Simulation summary

hexagonal ZnSe [P63/mmc, No. 194] by r²SCAN -> average volume per atom 23.1 Å^3/atom; vs lab value: ZnSe (F-43m): volume 22.76 Å³/atom (diffraction)
monoclinic CaZrTi2O7 [C2, No. 5] by optB88-vdW -> average volume per atom 14.3 Å^3/atom
rhombohedral CoSnBi [R-3m, No. 166] by r2SCAN+D3(BJ) -> average volume per atom 21.5 Å^3/atom
rhombohedral Pt2Cu2Zn [R-3m, No. 166] by HSE06 -> E_form -0.15 eV per atom